DFT-PBEsol run on rhombohedral Ag₂InBiCl₆ (R3, no. 146) finished: formation energy per atom = -0.75 eV/atom
DFT-PBEsol run on rhombohedral RbRhSe₂ (R-3m, no. 166) finished: harmonic mean of the directional hole effective masses = 1.019 mₑ, VRH shear modulus G = 31.15 GPa, VRH-averaged elastic modulus E = 79.33 GPa, elastic modulus C11 = 125.1 GPa, elastic modulus C12 = 38.42 GPa
AM05 run on cubic IrRh₃ (Pm-3m, no. 221) finished: formation energy per atom = -0.01 eV/atom
r2SCAN+rVV10 run on Ta2TiVN4 (P4mm) finished: mean atomic volume = 9.9 Å3/atom
PET-OMat-S (machine-learned potential) run on monoclinic AlB₃PAs₃ (Pm, no. 6) finished: mean atomic volume = 15.6 Å3/atom
PET-OMat-S (machine-learned potential) run on orthorhombic Ti₄LiCu (Cmmm, no. 65), at the lattice parameters of Zr₄LiCu finished: lowest optical-branch frequency at the BZ center (negative for an imaginary mode) = 28.78 cm⁻¹
MACE-MPA-0 (machine-learned potential) run on Ce6Ga2ON (Fm-3m) finished: aggregate shear-wave velocity V_S = 2.076 km/s, Debye temperature from elastic wave velocities = 243.8 K
PET-OMat-S (machine-learned potential) run on trigonal V₃TiC₂Ge₂ (P3m1, no. 156) finished: lowest optical-branch frequency at the BZ center (negative for an imaginary mode) = 108.6 cm⁻¹
r2SCAN+SOC run on tetragonal RhAg₅ (P4/mmm, no. 123) finished: D(E) averaged from about 0.2 eV below to about 0.2 eV above E_F = 0.544 states/eV per atom, highest spin moment of any atom = 0.814 μB, maximum on-site orbital magnetic moment (absolute value) = 0.112 μB
DFT-PBEsol run on LaNiBN (P4/nmm) finished: elastic modulus C33 = 219.0 GPa, elastic modulus C44 = 71.09 GPa, Voigt-Reuss-Hill Poisson ratio ν_VRH = 0.326, polycrystalline longitudinal sound velocity = 5.901 km/s, aggregate shear-wave velocity V_S = 3.000 km/s, Debye temperature from elastic wave velocities = 429.8 K; vs measured: Debye temperature = 412 K (polycrystal, calorimetric, heat capacity)
PET-OMat-S (machine-learned potential) run on orthorhombic Cs₂P₂SO₅ (Imm2, no. 44) finished: mean atomic volume = 25.5 Å3/atom
PET-OMAD-S+D3(BJ) (machine-learned potential) run on orthorhombic MgLiVO₄ (Cmcm, no. 63), external pressure of 10 GPa finished: lowest optical-branch frequency at the BZ center (negative for an imaginary mode) = 94.47 cm⁻¹
MACE-MPA-0 (machine-learned potential) run on monoclinic Sc₂AlIn₃Se₆ (Cm, no. 8) finished: formation energy per atom = -0.98 eV/atom
MN15-L run on antiperovskite La3InO (Pm-3m), +1.5% uniaxial strain along [110] finished: D(E) averaged from about 0.2 eV below to about 0.2 eV above E_F = 0.577 states/eV per atom
rSCAN run on trigonal La₂YO₃ (P-3m1, no. 164) finished: D(E) averaged from about 0.2 eV below to about 0.2 eV above E_F = 0.461 states/eV per atom
DFT-r2SCAN run on bixbyite In₂O₃ finished: mean atomic volume = 13.1 Å3/atom; vs measured: volume = 12.94 Å³/atom (diffraction)
DFT (LDA) run on hexagonal VCoGe (P6₃/mmc, no. 194), (0001)-plane biaxial strain: -2.4% finished: E_strain = 20.23 meV per atom, average of the two in-plane principal stresses (tension taken as positive) = -11.54 GPa
EV93 run on monoclinic CdHgC₄N₄Se₂S₂ (C2, no. 5) finished: calculated energy band gap = 2.66 eV
AM05 run on half-Heusler NaMgP (F-43m) finished: mean atomic volume = 21.2 Å3/atom
r2SCAN+D3(BJ) run on tetragonal MgSc₂GeN₄ (I-42m, no. 121), at the lattice parameters of MgSc₂SiN₄ finished: lowest optical-branch frequency at the BZ center (negative for an imaginary mode) = 237.9 cm⁻¹, average electronic part of the relative permittivity = 5.473, orientationally averaged refractive index in the long-wavelength limit = 2.340, signed birefringence (n_ε − n_ω) = 0.028
rVV10 run on trigonal Zr₃S₂Se₄ (P3m1, no. 156) finished: mean atomic volume = 25.0 Å3/atom
DFT-PBEsol run on L12 VRh₃ finished: D(E) averaged from about 0.2 eV below to about 0.2 eV above E_F = 0.584 states/eV per atom, Fermi velocity averaged over the Fermi surface = 4.916 10⁵ m/s
DFT-HSE06 run on rhombohedral CdPbTe₂ (R3m, no. 160) finished: mean atomic volume = 40.8 Å3/atom
WC run on monoclinic Al₅N₂SbP₂ (Cm, no. 8) finished: formation energy per atom = -0.69 eV/atom